DFT (PBEsol) gives anti-CdCl2-type cesium monoxide a unit-cell parameter a of 4.125 Å and a c-axis lattice parameter of 20.65 Å. As measured, it has a = 4.256, c = 18.99 Å (X-ray powder diffraction). DFT-LDA predicts that Ga substituting for B in Ca3Pd9B2Ge in P-3m1 (1 in 4) has a mean density of states in a window of roughly ±0.4 eV centred on EF of 0.330 states/eV per atom. DFT (PBEsol) predicts that the point defect Se_{Br} in tetragonal Cs2SnBr2Cl4 in I4/mmm (1 out of 8) has a calculated max. energy gap near EF of 1.159 eV and a calculated E_LUMO − E_HOMO of 0.000 eV. r2SCAN meta-GGA gives the point defect Bi_{Pt} in L12 Pt3In (x_Bi = 8.33%) a mean density of states in a window of roughly ±0.4 eV centred on EF of 0.339 states/eV per atom.